Calculated properties

DFT (r2SCAN) gives Lu2HfRe5Al (space group C2/c, no. 15) an average volume per atom of 17.6 A^3/atom.
r2SCAN+rVV10 gives Rb2HfBr6 (space group P-3m1, no. 164) a formation enthalpy of -1.84 eV atom⁻¹.
DFT (r2SCAN) predicts that CaS2O7 (space group C2, no. 5) has a formation enthalpy of -1.92 eV atom⁻¹.
DFT (r2SCAN) predicts that CePd6Bi (space group P4/mmm, no. 123) has a crystal density of 11.76 g/cc, a formation energy ΔEcp relative to the most competing phases of 15 meV atom⁻¹, a cohesive energy of 4.38 eV atom⁻¹ and a N(EF) of 0.48 per eV per atom.
DFT (r2SCAN) predicts that CaMg2AlN3 (space group P63/mmc, no. 194) has a magnetic moment per atom of 0.00 μ_B/atom.
DFT (r2SCAN) gives LiAlSiI8 (space group P213) a crystal density of 3.68 g/cc, a formation energy ΔEcp relative to the most competing phases of 30 meV atom⁻¹ and a cohesive energy of 2.52 eV atom⁻¹.
DFT (r2SCAN) gives TiPtAl (space group P63/mmc, no. 194) (spin-restricted) a crystal density of 9.81 g/cc, a cohesive energy of 5.63 eV atom⁻¹ and a N(EF) of 0.62 per eV per atom.
DFT (PBE) gives Ba2IrC2 (space group Pnma, no. 62) a formation enthalpy of 0.08 eV atom⁻¹.
DFT (r2SCAN) predicts that Mg4Ni5Si3 (space group Amm2) has a modulus of elasticity in shear of 83 GPa and an elastic modulus of 208 GPa.
hybrid DFT (HSE06) gives LiSr2Nb3O10 (space group I-4m2, no. 119) a calculated minimum direct band gap of 3.35 eV.
DFT (r2SCAN) gives CoOsO2Cl4 (space group C2/m, no. 12) (remark: the magnetic order is undecided) a magnetic moment per atom of 0.38 μ_B/atom.
r2SCAN+rVV10 gives Ta2WC2Te2 (space group P-3m1, no. 164) a crystal density of 11.84 g/cc, a formation energy ΔEcp relative to the most competing phases of 274 meV atom⁻¹, a cohesive energy of 6.69 eV atom⁻¹ and a N(EF) of 0.49 per eV per atom.
DFT (r2SCAN) gives Sr2Ag17 (space group R-3m, no. 166) a calculated band gap of 0.00 eV.
an optimally tuned hybrid with spin-orbit coupling gives cubic K2Sn2O3 a calculated band gap of 2.42 eV.
DFT (PBE) gives FeS3 (space group Im-3, no. 204) an average volume per atom of 15.5 A^3/atom.
vdW-DF-cx gives TeSe2 (space group P-3m1, no. 164) an average volume per atom of 26.3 A^3/atom.
r2SCAN+rVV10 gives thiospinel CuZr2S4 a crystal density of 4.46 g/cc, a formation energy ΔEcp relative to the most competing phases of -5 meV atom⁻¹, a cohesive energy of 5.61 eV atom⁻¹ and a N(EF) of 0.38 per eV per atom.
DFT (PBEsol) predicts that CsPbPS4 (space group P212121, no. 19) has a calculated band gap of 2.29 eV.
r2SCAN+rVV10 predicts that NiPuO2(OH)4·2H2O (space group I4, no. 79) has a magnetic moment per atom of 0.22 μ_B/atom.
DD-r2SCANH gives KHF2 (space group Cmc21, no. 36) a calculated band gap of 13.24 eV.
r2SCAN+U predicts that Co2TaWO8 (space group P2, no. 3) has a formation enthalpy of -2.13 eV atom⁻¹.
r2SCAN+rVV10 predicts that LaSBr (space group P21/c) has a magnetic moment per atom of 0.00 μ_B/atom.
DFT (r2SCAN) predicts that K2Ge4Se9 (space group P1, no. 1) has an average volume per atom of 29.0 A^3/atom.
r2SCAN+U predicts that Ca2CoGaO5 (space group P1) has a current spin polarization P (maximized over direction) of 0.0 %, a max. AM spin splitting of 0.00 eV and a mean altermagnetic band splitting of 0.000 eV.
the RPA on formation and cohesion (on PBEsol's orbitals) gives CsSeH (space group I4/m) a ΔEf^RPA of -0.86 eV atom⁻¹ and a RPA cohesive energy of 2.63 eV atom⁻¹. Measurements on CsSeH (Pm-3m) find a formation enthalpy of -36.7 kcal/mol (298 K).
r2SCAN+rVV10 gives TlAuSe (space group Cmme, no. 67) a calculated band gap of 0.71 eV.
DFT (r2SCAN) gives LiPt (space group P-6m2, no. 187) a calculated band gap of 0.00 eV.
DFT (r2SCAN) gives CaPb2TeO6 (space group R-3) a crystal density of 7.84 g/cc, a formation energy ΔEcp relative to the most competing phases of 6 meV atom⁻¹ and a cohesive energy of 4.43 eV atom⁻¹. In the lab, CaPb2TeO6 (monoclinic) shows a density of 7.888 g/cm³ (X-ray density).
r2SCAN+U predicts that CsCaCeF6 (space group F-43m, no. 216) has a calculated minimum direct band gap of 2.36 eV.
r2SCAN+rVV10 gives CsPbI3 (space group R-3, no. 148) an average volume per atom of 49.9 A^3/atom. Experiment gives CsPbI3 (Pnma) a volume of 44.51 Å³/atom (295 K, diffraction).
DFT (PBE) predicts that Na4SiS4 (space group P42/nmc) has an average volume per atom of 22.3 A^3/atom.
r2SCAN+rVV10 predicts that AlSeCl (space group Pmn21) has an average volume per atom of 25.8 A^3/atom.